First-principles data

L12 Pd3Fe, -1.2% biaxial strain in the (001) plane by PET-OMat-S (machine-learned potential) → atomic volume 14.5 Å³/atom
cubic C1 Mg1 Ni3 (space group Pm-3m), at 12 GPa by PBEsol → atomic volume 10.2 Å³/atom
tetragonal germanium (space group P43212) by LDA → atomic volume 20.3 Å³/atom [experiment: volume 20.45 Å³/atom (diffraction)]
HfZr2Ta2N5 (space group R-3m) by vdW-DF-cx → atomic volume 11.3 Å³/atom
CaFeOS (space group Cmc21), -1% biaxial strain in the (001) plane by CHGNet 0.3.0 (machine-learned potential) (remark: doubtful: it relaxed to a cell whose proportions differ from the given one's by over 8%) → atomic volume 18.0 Å³/atom [experiment: unstrained CaFeOS (P63mc): volume 17.29 Å³/atom (293 K, diffraction)]
tetragonal As4 Co3 Sc2 (space group I4/mmm) by PBE → atomic volume 15.5 Å³/atom
gold by optB88-vdW → atomic volume 18.3 Å³/atom [experiment: volume 16.96 Å³/atom (diffraction)]
CuAu-ordered GaAs0.5Sb0.5 (space group P-4m2), +1.5% uniaxial strain along [001] by PBE+D3(BJ) → atomic volume 26.2 Å³/atom